Computed values

We ran HSE06 hybrid DFT on CuCrO2 [P63/mmc] (remark: without scattering by spins) and found that its aa component of the lattice thermal conductivity tensor at 300 K (phonon Boltzmann equation, DFT-HSE06) is 70.89 W/(m·K), its HSE06-BTE κ_l ∥ b at 300 K is 70.89 W/(m·K), its component of the lattice thermal conductivity tensor along c at 300 K (DFT-HSE06, BTE) is 89.25 W/(m·K), its mean phonon thermal conductivity κ_ph at 300 K for isotopically pure material (Boltzmann transport, HSE06) is 79.00 W/(m·K) and its lattice contribution to the thermal conductivity at 300 K, maximum over all directions (Boltzmann transport, HSE06) is 89.25 W/(m·K). As measured, CuCrO2 (R-3m) has a thermal conductivity of 5.5 W/(m K) (polycrystal, 300 K).

When Pb3S2I2 [C2/m] is calculated with optB86b-vdW, the ρ is 6.50 g/cm3 and the formation energy with respect to competing phases is 28 meV/atom.

We ran r²SCAN, with a whole hole on NbCuO3F [P-1] (element: O, hole: whole) and found that its first-inflection energy of the oxygen K absorption edge with a full 1s core hole is 529.2 eV, its O K-edge first-peak energy with a full core hole is 530.94 eV, its absorption cross-section at the first O K-edge peak with a full core hole is 1.143 Mb and its energy of the strongest O K-edge peak (full core hole) is 530.9 eV.

We ran fully quasi-harmonic phonons in HSE06 (with r²SCAN's k-mesh correction) on Ta3TiB8 [P6/mmm] and found that its directionally averaged coefficient of linear thermal expansion at 300 K from HSE06 within the full quasiharmonic approximation is 6.0 10⁻⁶/K.

We ran r2SCAN meta-GGA on pyrite-type NiSe2 [Pa-3] and found that its calculated E_gap is 0.40 eV.

When Pd4Sr2As3 [I-4m2] is calculated with linear response in r²SCAN, the electron-phonon coupling constant λ is 0.41.

We ran Boltzmann equation in r²SCAN+U on perovskite calcium manganite [Pnma] (remark: without scattering by spins) and found that its κ_lat anisotropy ratio (max/min) at 300 K from BTE calculations using r2SCAN with a Hubbard U correction is 1.06, its lattice thermal conductivity along the least conductive direction at 300 K (BTE, r2SCAN+U) is 8.45 W/(m·K) and its average lattice thermal conductivity at 300 K (r2SCAN+U) is 8.80 W/(m·K). As measured, it has a thermal conductivity of 4.15 W/(m K) (295 K).

When τ-manganese aluminum [P4/mmm] is calculated with r2SCAN meta-GGA, the net magnetic moment μ is 0.00 Bohr magnetons per atom.

When ordered Mg0.4Zn0.6Se0.2S0.8 [Cm] (bands: hse06, direction: fastest, kelvin: 300, field: 100, length: 50) is calculated with ensemble Monte Carlo (on r²SCAN's valleys corrected by HSE06), the average electron transit velocity for the first 50 nm traveled in a 100 kV/cm field is 1.89 10⁷ cm/s and the longitudinal electron mobility (∥ E, Monte Carlo) is 410 cm²/(V s).

When ScCuIn2 [I4/mmm] is calculated with r2SCAN meta-GGA, the calculated E_gap is 0.00 eV.

When IrTc [P-6m2] is calculated with r2SCAN meta-GGA, the net magnetic moment μ is 0.00 Bohr magnetons per atom.

When a (11-20) slab of Co5Ba5O14 [P-3m1] is calculated with r2SCAN meta-GGA, the surface formation energy is 0.91 J/m^2.

When GaCuSeS [Cc] is calculated with r²SCAN+rVV10, the formation energy per atom is -0.63 eV per atom.

When YZnSn [P63/mmc] is calculated with rev-vdW-DF2, the net magnetic moment μ is 0.00 Bohr magnetons per atom.

When Cu3PSe4 [Pmn21] is calculated with Boltzmann equation in r²SCAN, the off-diagonal share of the lattice thermal conductivity at 300 K from r2SCAN Boltzmann transport is 4.35 %, the lattice thermal conductivity anisotropy ratio κ_max/κ_min at 300 K (BTE, r2SCAN) is 1.27, the lowest directional κ_L at 300 K (r2SCAN, phonon BTE) is 2.70 W/(m·K), the average phonon broadening relative to mode frequency at 300 K from the BTE with the r2SCAN functional is 3.34 % and the Tr(κ_L)/3 (r2SCAN, T = 300 K) is 2.99 W/(m·K).

We ran r²SCANh on cubic yttrium oxide and found that its static ε_r is 12.3. In the lab, it shows a static permittivity of 15 (approximate value).

We ran r2SCAN meta-GGA on Rh3Th7 [P63mc] and found that its ρ is 11.76 g/cm3, its formation energy with respect to competing phases is -1 meV/atom, its atomisation energy per atom is 6.40 eV per atom and its density of states at the Fermi level is 1.04 per eV per atom. Measurements on it find a density of 11.5 g/cm³ (D10_2, pycnometry).

When ZnCa4Se5 [R3m] is calculated with HSEsol, the formation energy per atom is -1.65 eV per atom.

When Pt3In7 [Im-3m] is calculated with linear response in r²SCAN, the electron-phonon mass enhancement parameter λ at the r2SCAN level is 0.25.

We ran Boltzmann equation in r²SCAN+rVV10 on Sn2SrO3 [P21/c] (temperature: 300) and found that its average lattice thermal conductivity at 300 K from the Boltzmann transport equation with r2SCAN is 3.41 W/(m·K), its lowest directional κ_L at 300 K (r2SCAN, phonon BTE) is 1.16 W/(m·K), its lattice thermal conductivity anisotropy ratio κ_max/κ_min at 300 K (BTE, r2SCAN) is 4.77, its average phonon broadening relative to mode frequency at 300 K from the BTE with the r2SCAN functional is 1.80 % and its off-diagonal share of the lattice thermal conductivity at 300 K from r2SCAN Boltzmann transport is 8.00 %.

When Sc2GaTe [Cmcm] (temperature: 300, grain: 20, mass of: Sc, mass: 167.3) is calculated with Boltzmann equation in the hybrid HSE06, with Sc's mass set to 167.3 (remark: without scattering by electrons; metallic, and in good metals electrons carry most of the heat; the lattice part leaves out scattering by electrons, so may be too high), the HSE06 phonon thermal conductivity in the b direction at 300 K from Boltzmann transport theory with one element's mass artificially altered is 1.94 W/(m·K), the κ_lat,c (300 K, BTE, HSE06, mass substitution on one element) is 6.18 W/(m·K) and the κ_l,avg (grain size 20 nm, T = 300 K, BTE/HSE06, mass of one species changed) is 1.98 W/(m·K).

We ran HSE06 hybrid DFT on CaMn4O8 [P-1] (remark: without scattering by spins) and found that its aa component of the lattice thermal conductivity tensor at 300 K (phonon Boltzmann equation, DFT-HSE06) is 12.09 W/(m·K), its HSE06-BTE κ_l ∥ b at 300 K is 4.85 W/(m·K), its component of the lattice thermal conductivity tensor along c at 300 K (DFT-HSE06, BTE) is 11.30 W/(m·K), its mean phonon thermal conductivity κ_ph at 300 K for isotopically pure material (Boltzmann transport, HSE06) is 8.93 W/(m·K) and its lattice contribution to the thermal conductivity at 300 K, maximum over all directions (Boltzmann transport, HSE06) is 12.44 W/(m·K).

When cobalt digermanide [Fm-3m] is calculated with r2SCAN meta-GGA, the shear modulus is 41 GPa and the modulus of elasticity is 112 GPa.

We ran r2SCAN meta-GGA on ordered Ba0.5Sr0.5V2N4 [P-31m] and found that its net magnetic moment μ is 0.00 Bohr magnetons per atom.